DFT results

Formula, Space group, System, Functional, Remark, Volume [Å³/atom], measured
HfZrN2, P-6m2, -, DFT (PBE), -, 11.9, -
GeSi5, No. 156, at 2 GPa, DFT (PBEsol), -, 20.1, -
orthorhombic nickel monogermanide, -, -1% uniaxial strain along [010], DFT (PBE), -, 13.7, unstrained NiGe (Pnma): volume = 13.40 Å³/atom (diffraction)
Ga3AlAs4, No. 8, -, PET-OMAD-S (machine-learned potential), -, 22.8, -
Ga4Al2P5As, No. 25, at 3 GPa, GFN1-xTB (tight binding), -, 21.3, -
Si4GeC3, P-43m, -1% uniaxial strain along [111], DFT (PBE), -, 12.8, -
Y3CCl5, No. 189, -, DFT (r2SCAN), -, 23.5, -
CrTiCN, Cm, +3.6% uniaxial strain along [010], DFT (PBE), -, 9.5, -
Ag3Cu3Al2, No. 25, -, PET-OMat-S (machine-learned potential), -, 14.8, -
Ti2HfMoSi4, No. 25, -, PET-OMAD-S (machine-learned potential), doubtful: it relaxed to a cell whose proportions differ from the given one's by over 8%, 15.2, -
silver antimony diselenide, No. 156, at 4 GPa, AM05, -, 26.8, -
rock-salt ZrN, Fm-3m, -, DFT (r2SCAN), -, 12.1, volume = 11.99 Å³/atom (diffraction)